First-principles data

Within HSE06, a sheet of GeBi2Te4 (remark: doubtful) is found to have a computed minimum direct band gap of 1.537 eV. CuAlO2 [R-3m] was studied in r2SCAN+D4, where its ΔEf equals -2.0 eV per atom. ordered Hf0.25Zr0.5Ti0.25O2 [Amm2] was studied in SevenNet-l3i5 (machine-learned potential), where its average volume per atom equals 11 A^3/atom. Within PBEsol, SnCdZnO3 [P3m1] is found to have a mean density of states in a window of roughly ±0.4 eV centred on EF of 0.065 states/eV per atom. In experiments on YScO3 (perovskite, Pnma) at ambient pressure, the density is 4.931 g/cm³ (from unit-cell volume). YScO3 [P3m1] (under 4.5 GPa) was studied in r²SCAN, where its cell length a equals 3.509 Å, its lattice parameter c equals 5.634 Å, its crystallographic density Dx equals 5.026 g cm⁻³, its average nearest-neighbor distance ⟨dNN⟩ equals 2.154 Å and its mean Y-site bond distance (CN = 8) equals 2.421 Å. TaSbO5 [I4mm] was studied in PET-OMat-S+D3(BJ) (machine-learned potential) (remark: without LO-TO splitting), where its ω_max(Γ) equals 1000 cm^-1. SnTiSi2O8 [Pmmm] was studied in PBE, where its me* equals 0.75 m0. Experimentally, LiGa (Fd-3m) has a formation enthalpy of -69 kJ/mol (by direct reaction calorimetry). Within r²SCAN, LiGa [Fd-3m] is found to have a ΔEf of -0.3 eV per atom. hexagonal La2O2S [P-3m1] was studied in GW (G₀W₀@PBE), where its computed energy gap equals 4.5 eV. Within WC, Ag [Fm-3m] is found to have a mean density of states in a window of roughly ±0.2 eV centred on EF of 0.263 states/eV per atom and an average vF of 14.18 10⁵ m/s. In the lab, Ti2CS (P63/mmc) shows a = 3.21, c = 11.22 Å (MAX phase) and a density of 4.62 g/cm³ (211 MAX phase). Within PBEsol, Ti2CS [P6_3/mmc] is found to have a cell length a of 3.164 Å, a lattice parameter c of 11.14 Å, a crystallographic density Dx of 4.804 g cm⁻³ and an average nearest-neighbor distance ⟨dNN⟩ of 2.224 Å. Within PBEsol, ordered Sn0.4Ge0.2Si0.4 [R3m] ((0001) in-plane biaxial strain of -2%) is found to have an average volume per atom of 25 A^3/atom.